crystal, space group, system, functional, remark, result, experiment
SnSi2, C2/m, "substitutional arsenic on the tin site (As_{Sn}) (next to 1 Si and 3 Sn), 12.5% As doping", DFT-LDA, -, electronic DOS in a window of about ±0.4 eV centered on the Fermi energy 0.188 states/eV per atom, -
GaTe, -, sheet, GGA-PBE, -, a 4.135 angstrom; out-of-plane distance between the outermost atoms 5.017 angstrom, -
ordered Ta0.5Nb0.5C, R-3m, "neutral vacancy on the carbon sublattice (V_{C}), 28-atom simulation cell, with respect to the elemental phases", PET-MAD-S 1.6 (machine-learned potential), -, E_f 0.41 eV, -
Sn2Ge5Si5, Pm, "substitutional phosphorus on the silicon site (P_{Si}) (site 3 of 5), 1 in every 10 substituted", PET-OMat-S (machine-learned potential), -, substitution energy E_sub -0.25 eV, -
TaWN2, Pmm2, "Ru substituting for Ta (site 2 of 2), 1 in 6", r2SCAN+SOC, -, electronic DOS in a window of about ±0.4 eV centered on the Fermi energy 0.334 states/eV per atom, -
Ga3ScAl2N6, P31m, -, MACE-MPA-0+D3(BJ) (machine-learned potential), -, B0 169 GPa, -
PdTa2S3Se3, -, "substitutional phosphorus on the selenium site (P_{Se}) (site 1 of 3) in a sheet, 1 in every 9 substituted", r²SCAN, -, substitution energy E_sub 1.34 eV, -
TiW3Fe8, P3m1, -, PET-OMat-S (machine-learned potential), -, single-crystal elastic constant C44 81.96 GPa; frequency of the highest optical mode at Γ in the computed cell 374.1 1/cm, -
ordered Sn0.5Ge0.5SSe, Pm, -, PBE+D3(BJ), -, calculated minimum direct band gap 0.367 eV, -
MgSc, P4/mmm, -, DFT-LDA, doubtful: the cell and its end members may not have kept one structure, ΔH_mix from the P63/mmc end members Sc and Mg -25.95 meV/atom, -
wurtzite indium phosphide, P63mc, "(10-10) surface plane, 7.1-Å-thick slab", GGA-PBE, -, calculated band-gap energy 1.27 eV, "InP (P63mc): band gap 1.42 eV (nanostructure, 300 K, photoluminescence)"
PtSeTe, P3m1, "(11-20) surface plane, 3.9-Å-thick slab", GGA-PBE, -, ionization energy 4.69 eV, -
CrI3, P3112, "sheet, 1 layer", PBE+D3(BJ), -, cleaving energy 0.27 J m⁻², -
CoFe, Imma, "(0 0 1) surface plane, 16.1-Å-thick slab", GGA-PBE, -, net magnetic moment μ 2.25 μ_B/atom, -
In2GaAs3, I-4m2, "(1 0 0) surface plane, 4.2-Å-thick slab", PET-MAD-S 1.6 (machine-learned potential), -, surface formation energy 0.49 J m⁻², -
CdZrP2, P3m1, "Hf substituting for Zr, 1 in 9", GGA-PBEsol, -, a 4.345 angstrom; unit-cell edge length c 5.469 angstrom; mean distance between the dopant and its 5 nearest neighbours 2.614 angstrom; change in average atomic volume -0.124 %, -
ZnTe, F-43m, -, r2SCAN+D3(BJ), -, calculated minimum direct band gap 1.909 eV, band gap 2.26 eV (bulk)
Cu6As2P3Br3, "R3, No. 146", "neutral Br-on-As antisite (site 2 of 2), 28-atom cell, from the pure elements", GGA-PBEsol, doubtful: it includes the strain energy of another functional's geometry, E_f 0.39 eV, -
NbMo3CN3, P3m1, "neutral N vacancy (site 1 of 3), 32-atom cell, from the pure elements", rev-vdW-DF2, doubtful: it includes the strain energy of another functional's geometry, E_f 2.35 eV, -
ordered ZnS0.5Se0.5, P3m1, "substitutional iodine on the selenium site (I_{Se}) (site 2 of 2), 1 in every 8 substituted", GGA-PBE, -, calculated width of the largest electronic gap close to EF 1.534 eV; calculated highest occupied to lowest unoccupied eigenvalue gap 0.000 eV, -
MgZn5Se3Te3, P3m1, "neutral hydrogen interstitial defect (H_{i}), 36-atom simulation cell, with respect to the elemental phases", r²SCAN, doubtful: it includes the strain energy of another functional's geometry, E_f 1.25 eV, -
zinc blende aluminum phosphide, -, "(1 1 0) surface plane, 9.7-Å-thick slab", GGA-PBE, -, ionization energy 5.72 eV, -
LiAgCl2, R3m, "(11-20) surface plane, 6.0-Å-thick slab", HSE, -, calculated band-gap energy 4.36 eV, -
ordered Ga0.8Al0.2P0.8As0.2, Imm2, -, PET-OMat-S (machine-learned potential), -, B0 73 GPa, -